{"formula": "AgAuPdSn", "sg": "P3m1", "case": "(11-20) surface plane, d_slab = 9.2 Å", "xc": "PBEsol", "surface energy γ [J/m2]": 0.77}
{"formula": "K2SrZn2S4", "sg": "C2/m", "case": "substitutional antimony on the sulfur site (3-fold site), 1 of 24 replaced", "xc": "r2SCAN+D3(BJ)", "remark": "doubtful: it includes the strain energy of another functional's geometry", "substitution energy [eV]": 3.03}
{"formula": "Mg2HfIn", "sg": "P4/mmm", "case": "neutral native indium interstitial, 32-atom host supercell, chemical potentials taken from the elemental phases", "xc": "PBEsol", "remark": "doubtful", "formation energy E_f [eV]": 2.21}
{"formula": "Hf3NbAl2C2", "sg": "P3m1", "case": "Pb substituting for Al (next to 6 Al, 3 Hf and 3 Nb), 1 in 8", "xc": "PBEsol", "substitution energy [eV]": 0.24}
{"formula": "RhCo", "case": "thin film exposing the (110) face, ~9 Å slab cut parallel to {100} of the cubic parent structure, with Ni occupying the outermost Co sites", "xc": "r²SCAN", "magnetization M [μB per atom]": 1.34}
{"formula": "Sr2AuSb", "sg": "P4/mmm", "case": "neutral gold-on-strontium antisite, 32-atom host supercell, chemical potentials taken from the elemental phases", "xc": "MACE-MPA-0 (machine-learned potential)", "formation energy E_f [eV]": 2.26}
{"formula": "TiPt2Cu", "sg": "I4/mmm", "xc": "WC", "mean density of states in a window of roughly ±0.4 eV centred on E_F [states/eV per atom]": 0.420}
{"formula": "Sn2Pt2SSe7", "sg": "P1", "case": "neutral selenium-on-platinum antisite (next to 6 Se), 36-atom host supercell, chemical potentials taken from the elemental phases", "xc": "TPSS", "remark": "doubtful: it includes the strain energy of another functional's geometry", "formation energy E_f [eV]": 1.70}
{"formula": "Al2S3 (aluminium sulphide)", "sg": "C2/m", "case": "neutral aluminum-on-sulfur antisite (site 3 of 3), 60-site supercell, μ_Al at the Al-rich limit", "xc": "AM05", "remark": "doubtful: it includes the strain energy of another functional's geometry", "formation energy E_f [eV]": 2.38}
{"formula": "Sr2ZnO3", "sg": "C2/c", "xc": "HSE06", "volume per atom [Å3/atom]": 15.2}
{"formula": "K2TlFeO4", "sg": "I-4", "case": "substitutional lead on the iron site, 1 of 4 replaced", "xc": "BLYP", "remark": "not the ground state", "net spin magnetic moment per cell [μB]": 14, "highest spin magnetic moment among all atomic sites [μB]": 3.801}
{"formula": "Cu3AsSe4", "sg": "I-42m", "case": "substitutional tantalum on the copper site (site 2 of 2), 1 of 15 replaced", "xc": "BEEF-vdW", "mean density of states in a window of roughly ±0.4 eV centred on E_F [states/eV per atom]": 0.388}
{"formula": "SrIrSi", "sg": "P213", "case": "(0 0 1) surface plane, d_slab = 12.9 Å", "xc": "SOGGA", "mean density of states in a window of roughly ±0.2 eV centred on E_F [states/eV per atom]": 0.514}
{"formula": "CsNaTe", "sg": "P4/nmm", "case": "(1 0 0) surface plane, d_slab = 13.1 Å", "xc": "PBEsol", "VBM depth below vacuum [eV]": 3.82}
{"formula": "Ti2Mo", "sg": "I4/mmm", "case": "(0 0 1) surface plane, d_slab = 18.9 Å", "xc": "EAM (force field)", "surface energy γ [J/m2]": 1.43}
{"formula": "alpha-cristobalite germanium oxide", "sg": "P41212", "case": "substitutional platinum on the germanium site, 1 of 8 replaced", "xc": "GW (G₀W₀@r2SCAN)", "remark": "doubtful", "calculated widest gap in the density of states around E_F [eV]": 2.606, "observed": "undoped GeO2 (rutile, P42/mnm): band gap = 4.68 eV (10 K, optical absorption)"}
{"formula": "Ti3CrRu4", "sg": "P4/mmm", "xc": "PET-OMat-S (machine-learned potential)", "Voigt–Reuss–Hill shear modulus [GPa]": 103.7, "Young's modulus (Voigt–Reuss–Hill average) [GPa]": 265.9, "elastic stiffness coefficient c11 [GPa]": 356.4, "elastic stiffness coefficient c12 [GPa]": 126.5, "elastic stiffness coefficient c13 [GPa]": 125.0, "elastic stiffness coefficient c33 [GPa]": 364.4}
{"formula": "Ta2GaC MAX phase", "sg": "P63/mmc", "case": "substitutional tin on the gallium site, 1 of 8 replaced", "xc": "optB88-vdW", "remark": "doubtful: it includes the strain energy of another functional's geometry", "substitution energy [eV]": 1.09}
{"formula": "Ti3Pd5", "sg": "P4/mmm", "case": "substitutional chromium on the titanium site (next to 10 Pd and 4 Ti), 1 of 12 replaced", "xc": "PBEsol", "mean density of states in a window of roughly ±0.4 eV centred on E_F [states/eV per atom]": 0.784, "spin polarisation in the vicinity of the Fermi level [%]": -0.77, "highest spin magnetic moment among all atomic sites [μB]": 2.729}
{"formula": "Si2Te3 (disilicon tritelluride)", "sg": "P-31m", "xc": "MS0", "remark": "doubtful: it includes the strain energy of another functional's geometry", "E_f [eV per atom]": 0.12, "observed": "Si2Te3 (P-31c): formation enthalpy = -18.3 kcal/mol (mass spectrometry of vapour)"}
{"formula": "orthorhombic LaTiO3", "sg": "Pnma", "case": "F substituting for O (5-fold site), 4.17% F", "xc": "PBEsol+DMFT", "largest persistent d-electron local moment in the paramagnet [μB]": 0.510, "instantaneous d-shell moment (maximum over sites) [μB]": 1.389}
{"formula": "NiAl2", "case": "thin film exposing the (100) face, ~13 Å slab cut parallel to {111} of the cubic parent structure, with Si occupying the outermost Al sites", "xc": "PBEsol", "calculated band-gap energy [eV]": 0.00}
{"formula": "KNaTaNbO6", "sg": "Pmmm", "xc": "HSE06", "calculated band-gap energy [eV]": 3.22}
{"formula": "K2IrCl2Br4", "sg": "C2/m", "xc": "TASK", "magnetization M [μB per atom]": 0.11}